Simulation summary

compound & space group & case & method & calculated VBM–CBM gap [eV] & experimental value \\
\hline
FeAu$_4$ & R$\bar{3}$m & - & DFT (LDA) & 0.0 & - \\
Ga4P3As & Cm & +3% uniaxial strain along [010] & HSE06@PBE & 1.7 & GaP0.75As0.25 (alloy, F-43m): band gap 2.12 eV (300 K, indirect, single-crystal epitaxial film, optical measurement) \\
WO$_3$ & Pm$\bar{3}$m & - & HSE06@PBE & 2.1 & WO3 (phase not stated): band gap 2.8 eV (indirect, approximate) \\
CoGa$_3$ & P4$_2$/mnm & uniaxially strained by -1.5% along [001] & DFT-PBE & 0.0 & unstrained CoGa3 (tetragonal, P42/mnm): band gap 0 eV (a metal, no gap) \\
zinc blende InP & F$\bar{4}$3m & biaxial ε$_∥$ = +1.2%, (110) plane & DFT-HSE06 & 0.9 & unstrained InP (sphalerite, F-43m): band gap 1.35 eV (at Γ) \\
ordered Zr$_{0.5}$Ti$_{0.5}$O$_2$ & I$\bar{4}$m2 & biaxial ε$_∥$ = +4.5%, (001) plane & DFT-HSE06 & 3.3 & unstrained Zr0.5Ti0.5O2 (alloy, Pbcn): band gap 3.65 eV (diffuse reflectance at room temperature) \\
CuAu-ordered GaAs$_{0.5}$Sb$_{0.5}$ & - & - & DFT-HSE06 & 0.7 & GaAs0.5Sb0.5 (alloy, F-43m): band gap 0.81 eV \\
YGa2AlN4 & P-42m & - & HSE06@PBE & 2.5 & - \\
AlB$_3$N$_4$ & P$\bar{6}$m2 & external pressure of 6 GPa & PBE0 & 5.5 & - \\
GeSiN$_2$O & Cm & biaxial ε$_∥$ = -1.5%, (100) plane & DFT-HSE06 & 5.5 & - \\
LiTaTeO$_6$ & Imma & - & HSE06@PBE & 4.2 & - \\
Na$_3$BrI$_2$ & P$\bar{3}$m1 & - & GW (G₀W₀@PBE) & 5.3 & - \\